Simulation summary

Compound	Space group	System	Theory	Remark	Calculated E$_{gap}$ [eV]	expt.
Ge2Si	P2/m	(100) surface, 10.3 Å film, hydrogen-capped	HSE12s	-	1.84	-
rhombohedral Ti$_3$Mo$_2$	R$\bar{3}$m, rhombohedral	(0001) face, 18.3 Å film	rVV10	-	0.00	-
Sn$_2$Se$_3$S	-	2D slab	LDA (VWN)	-	0.69	-
cubic TiSe$_2$	Fd$\bar{3}$m, cubic	(001) face, 10.0 Å film	DFT-r2SCAN	-	0.18	bulk TiSe2 (1T, normal state (1x1x1), P-3m1): band gap 0.08 eV (300 K, ARPES)
orthorhombic MnCr$_2$TaO$_8$	Cmmm, orthorhombic	(010) face, 9.6 Å film	DFT-HSE06	not the ground state	0.00	-
monoclinic RbPO$_3$	P2$_1$/c, monoclinic	(100) face, 11.9 Å film	DFT-HSE06	-	6.40	-
orthorhombic HgZn$_4$SSe$_4$	F222, orthorhombic	-	CAM-B3LYP	-	4.64	-
tetragonal CsKV$_2$N$_4$	I$\bar{4}$m2, tetragonal	-	DFT (LDA)	-	0.53	-
monoclinic IrCu$_2$In$_3$	C2/m, monoclinic	-	vdW-DF	-	0.00	-
tetragonal Nb$_4$GaSb$_2$	I4/mcm, tetragonal	(101) face, 6.7 Å film	HISS	-	0.00	-
monoclinic Zr$_3$W$_3$N$_4$	C2, monoclinic	(100) face, 15.7 Å film	DFT-HSE06	-	0.00	-
rhombohedral Cd$_3$Hg$_2$Se$_5$	R3m, rhombohedral	(11$\bar{2}$0) face, 4.3 Å film	AM05	-	1.87	-
SrO	-	(10-11) film, about 15 Å thick, with Se for the outermost O	DFT-HSE06	-	1.73	-
tetragonal Sc$_4$Mn$_4$Pb$_3$Si	I4mm, tetragonal	-	DFT-HSE06	-	0.00	-
Ti$_4$AgZn	-	(110)-oriented slab, about 8 Å thick, with Au for the outermost Ag	HSEsol	-	0.00	-
orthorhombic HfGeO$_4$	P2$_1$2$_1$2, orthorhombic	(010) face, 10.0 Å film	sX-LDA	-	4.51	-